DFT results

r2SCAN+D3(BJ) predicts that a two-dimensional (2D) nanosheet of PtSSe (space group C2/m) (1 monolayer) has a cleavage energy E<sub>cl</sub> of 0.4 J m-2.
In the lab, ScVO4 (I41/amd) shows a volume of 11.79 Å³/atom (296 K, diffraction). PBEsol gives zircon-type scandium vanadate (space group I4<sub>1</sub>/amd) a volume per atom of 12 Å³/atom.
In the lab, undoped MgTi2O5 (pseudobrookite, Cmcm) shows a band gap of 3.4 eV. HISS gives Se<sub>O</sub> (next to 1 Mg and 3 Ti) in karrooite (magnesium dititanate) (1 out of 30) a computed max. energy gap near E<sub>F</sub> of 3.628 eV and a computed electronic gap between occupied and empty levels of 3.628 eV.
r2SCAN gives ordered YP<sub>0.75</sub>Sb<sub>0.25</sub> (space group Cmmm) a formation energy from the elements of -1.7 eV atom⁻¹.
LDA predicts that CaZrO3 (space group Cmcm) has a direction-averaged hole mass m<sub>h</sub> (harmonic mean) of 0.950 mₑ.
HSE06+D3(BJ) gives Cl substituting for S in WMoSSe3 (space group Pmm2) (1 in 8) a computed electronic gap between occupied and empty levels of 0.625 eV, a M<sub>tot</sub> per cell of 1 μ_B and a largest local spin magnetic moment μ<sub>spin</sub> of 0.463 μ_B.
PBEsol predicts that Zn<sub>Ag</sub> in AgCoRu<sub>6</sub> (space group P4/mmm) (1 out of 4) has a substitution energy E<sub>sub</sub> of -1.2 eV.
PET-OMAD-S (machine-learned potential) gives NbSi<sub>2</sub>Ta<sub>2</sub> (space group P4/mbm) a volume per atom of 15 Å³/atom.
r2SCAN+SOC predicts that neutral V<sub>C</sub> (site 2 of 2) in C<sub>3</sub>Hf<sub>8</sub>N<sub>2</sub> (space group C2/m) (relative to the pure elements, supercell of 26 atoms) (remark: doubtful: it includes the strain energy of another functional's geometry) has an E<sub>form</sub> of 3.5 eV.
r2SCAN predicts that a neutral O vacancy (5-fold site) in Na4TcO5 (space group I4) (30-atom cell, from the pure elements) has an E<sub>form</sub> of 3.7 eV.
MS0 gives AcBLi<sub>2</sub>S<sub>4</sub> (space group I-42m) an average electron effective mass of 0.45 mₑ.
LDA predicts that the (11-20) surface of Cs2K2HgSb2 (space group R-3m) (6.1 Å film) (remark: doubtful: it includes the strain energy of another functional's geometry) has a γ<sub>surf</sub> of 0.3 J m-2.
PBEsol predicts that a neutral Li interstitial in RbMnI3 (space group P-1) (30-atom cell, from the pure elements) has an E<sub>form</sub> of -0.2 eV.
HSE06 predicts that neutral V<sub>N</sub> (next to 4 Ti and 2 Zr) in CrN<sub>4</sub>Ti<sub>2</sub>Zr (space group P4/mmm) (relative to the pure elements, supercell of 32 atoms) (remark: doubtful: it includes the strain energy of another functional's geometry) has an E<sub>form</sub> of 2.6 eV.
HSE06 gives CsRb3Pt2Bi4 (space group Amm2) a volume per atom of 39 Å³/atom.
WC predicts that NP<sub>7</sub>Sn<sub>4</sub> (space group R3) (remark: doubtful: it includes the strain energy of another functional's geometry) has an alloy formation enthalpy from the Pa-3 parent compounds SnN<sub>2</sub> and SnP<sub>2</sub> of 53.16 meV per atom.
HSE06 gives neutral V<sub>Ba</sub> (site 1 of 2) in Ba<sub>3</sub>Fe<sub>2</sub>NbO<sub>9</sub> (space group P-3m1) (30-atom supercell) (remark: doubtful: the average over energy may be far from the value at the Fermi level itself, and can even change the other way) an electronic density of states near the Fermi level (within about 0.4 eV) of 0.137 states/eV per atom and a degree of spin polarisation around E<sub>F</sub> of 31.23 %.
r2SCAN predicts that the (110) surface of CuMgPdZr (space group F-43m) (11.3 Å thick layer) has a computed band-gap energy of 0.0 eV.
HSE06 gives the (001) surface of NbNi<sub>2</sub> (space group Cmcm) (11.0 Å thick layer) (remark: doubtful: it includes the strain energy of another functional's geometry) a γ<sub>surf</sub> of 2.1 J m-2.
PET-OMat-S (machine-learned potential) gives neutral V<sub>Mg</sub> (11-fold site) in Ag<sub>4</sub>BaMg<sub>6</sub> (space group P-6m2) (relative to the pure elements, supercell of 33 atoms) an E<sub>form</sub> of 1.1 eV.
MACE-MPA-0 (machine-learned potential) predicts that S<sub>Se</sub> in Se<sub>2</sub>TeZn<sub>3</sub> (space group I-4m2) (1 out of 10) has a substitution energy E<sub>sub</sub> of -0.1 eV.
MACE-MPA-0 (machine-learned potential) gives RbO4Br (space group Pnma) (remark: without LO-TO splitting) a highest optical phonon frequency at Γ of 866 cm⁻¹.
r2SCAN-L predicts that Au<sub>Pt</sub> in PtSi<sub>4</sub>Ti<sub>2</sub>Zr (space group Pm) (1 out of 4) has an electronic density of states near the Fermi level (within about 0.4 eV) of 0.569 states/eV per atom.
r2SCAN predicts that Cd<sub>Cr</sub> in Cr<sub>2</sub>Ti (space group Fd-3m) (1 out of 16) has an electronic density of states near the Fermi level (within about 0.4 eV) of 0.800 states/eV per atom.